DFT results

| compound | symmetry | system | method | remark | IP [eV] | experiment |
|---|---|---|---|---|---|---|
| cubic CaHF | F-43m, no. 216 | (1 1 0) surface, 5.8 Å film | DFT-PBEsol | - | 4.62 | - |
| monoclinic BiSbTe3 | P2/m, no. 10 | two-dimensional structure, 1 layer | PBE+D3 | - | 5.10 | - |
| monoclinic GaIn2As3 | Cc, no. 9 | (0 1 0) surface, 12.6 Å film | DFT-PBEsol | - | 4.90 | - |
| trigonal Ca2NH | P-3m1, no. 164 | (10-10) surface, 15.0 Å film | DFT (LDA) | - | 2.23 | - |
| ilmenite-type LiNbO3 | R-3 | (0001) surface, 9.2 Å film | DFT (LDA) | - | 7.04 | - |
| tetragonal InSc2N3 | I4/mmm, no. 139 | (1 1 0) surface, 6.9 Å film | DFT-PBE | - | 4.08 | - |
| rhombohedral Cs4PBr | R-3m, no. 166 | (11-20) surface, 12.5 Å film | DFT (r2SCAN) | - | 1.78 | - |
| rock-salt NaCl | - | (1 1 0) surface, 9.9 Å film | DFT-PBE | - | 6.20 | NaCl (Fm-3m): ionisation energy 8.54 eV (photoelectric threshold) |
| gray tin (Sn) | - | (1 1 1) surface, 7.5 Å film, hydrogen-capped | DFT-PBEsol | - | 4.67 | - |
| monoclinic Cd4SSe3 | Cm, no. 8 | (0 1 0) surface, 4.3 Å film | revPBE+D3(BJ) | - | 5.80 | - |
| orthorhombic GaIn4P2As3 | Imm2, no. 44 | (1 0 0) surface, 8.5 Å film | DFT-PBE | - | 4.98 | - |
| orthorhombic LaSO | Cmce, no. 64 | (1 1 0) surface, 8.1 Å film | PBEsol+D3(BJ) | - | 3.57 | - |
| rhombohedral ZnMgO2 | R3m, no. 160 | (11-20) surface, 4.9 Å film | WC | - | 5.55 | - |
| orthorhombic GeSe | - | two-dimensional structure, 2 layers | rev-vdW-DF2 | - | 4.74 | GeSe (orthorhombic (GeS-type, Pnma)): ionisation energy 5.47 eV (photoemission) |
| orthorhombic AlGa2P2As | Imm2, no. 44 | (0 1 0) surface, 5.9 Å film | DFT-PBEsol | - | 5.32 | - |
| monoclinic ZrS2 | P2_1/c, no. 14 | (0 1 0) surface, 6.3 Å film | PBE0@PBE | - | 5.20 | ZrS2 (P-3m1): ionisation energy 6.9 eV (single crystal, (001) face, photoemission threshold) |
| rhombohedral Zn4MgSSe4 | R3m, no. 160 | (11-20) surface, 4.0 Å film | BLYP | - | 5.55 | - |
| Hf3SeS4Te | - | two-dimensional structure | PBE0@PBE | - | 6.55 | - |
| GaAlTe2 | - | two-dimensional structure | r2SCAN+rVV10 | - | 5.18 | - |
| wurtzite CdSe | P63mc | (10-10) surface, 14.9 Å film | DFT-PBE | - | 5.63 | CdSe (P63mc): ionisation energy 6.62 eV (photoemission) |
| orthorhombic Al2LiNaSe4 | C222_1, no. 20 | (1 1 0) surface, 13.2 Å film | r2SCAN+rVV10 | - | 5.74 | - |
| tetragonal Al5PAs4 | I-4, no. 82 | (1 0 0) surface, 4.5 Å film | HSE06@PBE | - | 5.98 | - |
| monoclinic Mo2W2S7Se | Pm, no. 6 | two-dimensional structure, 1 layer | DFT (r2SCAN) | doubtful | 5.79 | - |
| SbGaSe2S | - | two-dimensional structure | DFT-PBEsol | doubtful | 5.47 | - |
| tetragonal KH2N | P4_2/ncm, no. 138 | (1 0 0) surface, 12.4 Å film | DFT (r2SCAN) | - | 3.63 | - |
| beta-Zn2BaP2 | - | (1 0 1) surface, 3.8 Å film | revPBE | - | 3.94 | Zn2BaP2 (I4/mmm): ionisation energy 4.9 eV (powder, photoelectron yield spectroscopy) |
| zinc-blende AlAs | - | (1 1 0) surface, 10.1 Å film | DFT (LDA) | - | 5.52 | AlAs (F-43m): ionisation energy 6 eV |
| rutile SnO2 | P42/mnm | (001) surface, 8.0 Å film | HSE06@PBE | - | 7.86 | SnO2 (rutile, P42/mnm): ionisation energy 8.5 eV |
| rhombohedral GeSb2Se4 | R3m, no. 160 | two-dimensional structure, 1 layer | optB88-vdW | doubtful | 5.04 | - |
| monoclinic MoW2S3Se3 | Cm, no. 8 | two-dimensional structure, 1 layer | PBE+D3(BJ) | doubtful | 5.29 | - |
| 1T-HfS2 | P-3m1, no. 164 | two-dimensional structure, 3 layers | PBE+D3(BJ) | - | 6.30 | - |
| rucklidgeite (Bi2PbTe4) | - | two-dimensional structure, 1 layer | hybrid DFT (HSE06) | - | 5.69 | - |